Computed values

Compound & Space group & Case & Functional & Remark & Result & measured \\
\hline
tetragonal LuPd$_{2}$Si$_{2}$ & I4/mmm & gold-for-palladium substitution (AuPd), 1 out of 10 & HSE06 & - & density of states N(E) averaged over approximately E$_{F}$ ± 0.4 eV 0.348 states/eV per atom & - \\
TlSe-type KInS$_{2}$ & - & - & r2SCAN & - & cell volume per atom 26 Å^3/atom & KInS2 (C2/c): volume 27.91 Å³/atom (diffraction) \\
litharge (lead(II) oxide) & - & arsenic-for-lead substitution (AsPb), 1 out of 16 & SCAN+rVV10 & doubtful: it includes the strain energy of another functional's geometry & substitutional energy 1.1 eV & - \\
Cd3S2Te & Fdd2 & (010) surface, 6.4 Å film & r2SCAN & - & electron affinity 3.8 eV & - \\
rhombohedral In$_{4}$Al$_{3}$PAs$_{6}$ & R3m & - & r2SCAN & - & lattice parameter a 4.162 Å; lattice parameter c 71.63 Å & - \\
monoclinic Cd$_{11}$RuTe$_{12}$ & C2 & - & PBEsol & doubtful: the moment doesn't fit the electron count, so bands are partly filled on this k-mesh & maximum local spin moment 1.157 μB & - \\
tetragonal magnesium germanium arsenide (MgGeAs$_{2}$) & I-42d & zinc-for-magnesium substitution (ZnMg), 1 out of 8 & PET-MAD-S 1.6 (machine-learned potential) & - & substitutional energy 0.7 eV & - \\
tetragonal Sr$_{2}$AuGa$_{4}$Ge$_{3}$ & P-4m2 & - & r2SCAN & - & lattice parameter a 4.624 Å; lattice parameter c 10.16 Å & - \\
orthorhombic IrAl$_{3}$ & Cmcm & (001) surface, 12.7 Å thick film & r2SCAN & - & average nearest-neighbour interatomic distance 2.548 Å; distance between the top and bottom atomic planes of the slab 12.06 Å; shortest interatomic distance d$_{min}$ 2.527 Å & - \\
hexagonal Sc$_{3}$Cu$_{4}$Si$_{2}$ & P-62m & - & HSE06 & - & calculated band gap 0.0 eV & - \\
Ba2Mg3Al & R-3m & neutral Al vacancy, 24-atom cell, from the pure elements & r2SCAN & - & ΔE$_{f}$ 0.8 eV & - \\
tetragonal Sc$_{2}$RuSn & P4/mmm & (110) surface, 4.5 Å thick film & vdW-DF-cx & - & calculated band gap 0.0 eV & - \\
orthorhombic Ba$_{2}$GaSe & Cmcm & (001) surface, 4.5 Å thick film & HSE06 & doubtful: this k-mesh is coarse for a metal & electron affinity 1.6 eV & - \\
Nb3Pd & Cmmm & (010) surface, 8.7 Å film & HSE12s & - & calculated band gap 0.0 eV & - \\
monoclinic LaScNiS$_{3}$ & P2$_{1}$/m & - & r2SCAN & - & lattice parameter a 7.808 Å; lattice parameter b 3.775 Å; lattice parameter c 8.309 Å & - \\
orthorhombic MoPt$_{6}$Ni$_{5}$ & Immm & (001) surface, 17.1 Å thick film & PET-OMat-S (machine-learned potential) & - & surface formation energy 2.0 J/m² & - \\
Fe8Ir & I4/mmm & (100) surface, 8.5 Å film & PBEsol & - & density of states N(E) averaged over approximately E$_{F}$ ± 0.2 eV 1.194 states/eV per atom; spin polarisation in the vicinity of the Fermi level -10.05 %; maximum local spin moment 2.890 μB & - \\
monoclinic Na$_{2}$PuCl$_{6}$ & C2/m & - & PET-OMat-S (machine-learned potential) & - & heat of formation -2.0 eV per atom & - \\
orthorhombic Sr$_{2}$Au$_{2}$Al & Fdd2 & - & SevenNet-0 (machine-learned potential) & - & B$_{0}$ 39 GPa & - \\
orthorhombic YCuO$_{3}$ & Pnma & - & r2SCAN & - & lattice parameter a 6.219 Å; lattice parameter b 6.959 Å; lattice parameter c 5.199 Å & - \\
super-Cmcm indium antimonide & - & lead-for-indium substitution (PbIn) (site 1 of 2), 1 out of 12 & HSE06 & doubtful & density of states N(E) averaged over approximately E$_{F}$ ± 0.4 eV 0.281 states/eV per atom & - \\
Nb8Sn & I4/mmm & (110) surface, 13.9 Å film & r2SCAN+SOC & - & WF 4.5 eV & - \\
trigonal BaMgZn$_{2}$Ga$_{2}$ & P-3m1 & (11-20) surface, 6.6 Å thick film & rev-vdW-DF2 & - & WF 3.6 eV & - \\
rhombohedral Ti$_{6}$WO$_{12}$ & R-3 & (11-20) surface, 9.0 Å thick film & r2SCAN+D3(BJ) & - & WF 3.8 eV & - \\
CrHfCN & Cm & V substituting for Cr, 1 in 8 & r2SCAN & - & lattice parameter a 5.442 Å; lattice parameter b 3.150 Å; lattice parameter c 5.299 Å; average nearest-neighbor distance at the 6-coordinate dopant site 2.170 Å; change in average atomic volume 0.007 % & - \\
hexagonal HfCu$_{2}$ & P6/mmm & (11-20) surface, 12.7 Å thick film & PBEsol & - & density of states N(E) averaged over approximately E$_{F}$ ± 0.2 eV 0.690 states/eV per atom & - \\
rhombohedral Fe$_{2}$Co$_{2}$Ge & R-3m & - & r2SCAN & - & lattice parameter a 4.006 Å; lattice parameter c 12.56 Å; crystallographic density D$_{x}$ 8.623 g/cm3; average nearest-neighbour interatomic distance 2.444 Å; shortest interatomic distance d$_{min}$ 2.439 Å & - \\
tetragonal UMn$_{4}$P$_{2}$ & P4$_{2}$/mnm & (001) surface, 3.6 Å thick film & r2SCAN & doubtful & WF 4.4 eV & - \\
rhombohedral P$_{4}$N$_{3}$Cl$_{11}$ & R3 & silicon-for-nitrogen substitution (SiN), 1 out of 6 & PBEsol+D3 & - & net spin magnetic moment per cell 1 μB; maximum local spin moment 0.612 μB & - \\
tetragonal RhCo$_{2}$Ni & P4mm & (110) surface, 7.2 Å thick film & SevenNet-l3i5 (machine-learned potential) & - & surface formation energy 2.2 J/m² & - \\
Fe2GaSi & P4/mmm & In substituting for Si, 1 in 8 & PBEsol+DMFT & - & largest long-lived d-shell local moment in the paramagnetic state 0.424 μB; largest instantaneous d-shell magnetic moment 1.697 μB & - \\
monoclinic YMo$_{2}$W$_{2}$Cu$_{3}$O$_{12}$ & C2/m & - & r2SCAN & - & heat of formation -1.9 eV per atom & - \\